HSE run on ordered InTe0.5Se0.5 (space group P-6m2, No. 187) finished: calculated smallest direct gap = 0.697 eV
GGA-PBEsol run on RuNi3N (space group C2/m) finished: density of states within about 0.2 eV of the Fermi level = 0.801 states/eV per atom
PET-OMAD-S (machine-learned potential) run on Al6SiGe (space group P-6m2), +1.5% uniaxial strain along [1-100] finished: volume = 16.2 Å³/atom
r²SCAN run on Cu5Ca (space group P6/mmm, No. 191), biaxially strained by +1.5% in the (0001) plane finished: lattice constant a = 5.145 Å, lattice constant c = 3.938 Å, density = 6.580 g/cm³, mean distance to the nearest neighbour = 2.551 Å, shortest distance from Ca to its first shell of neighbours = 2.971 Å, longest distance from Ca to its first shell of neighbours = 3.240 Å [measured: unstrained Cu5Ca (Cu5Ca type, P6/mmm): a = 5.092, c = 4.086 Å (at 83.1 at.% Cu)]
GW (G0W0@PBE) run on zinc-blende SnC finished: calculated band gap = 1.13 eV
r²SCAN run on ordered Pd2Ge0.5Si0.5 (space group Pmmn, No. 59), at a pressure of 4 GPa finished: lattice constant a = 4.295 Å, lattice constant b = 5.548 Å, lattice constant c = 7.170 Å, density = 10.23 g/cm³, mean distance to the nearest neighbour = 2.488 Å, shortest distance from Pd to its first shell of neighbours = 2.387 Å
GGA-PBE run on Pd2LaGe2 (space group I4/mmm, No. 139), uniaxially strained by +3% along [100], zero transverse strain finished: calculated band gap = 0.00 eV [measured: unstrained Pd2LaGe2 (I4/mmm): band gap 0 eV (a metal, no gap)]
GGA-PBEsol run on AlGaInN3 (space group Cc, No. 9), biaxially strained by +2.4% in the (100) plane finished: energy relative to the unstrained cell = 13.68 meV/atom, mean in-plane stress, positive in tension = 7.737 GPa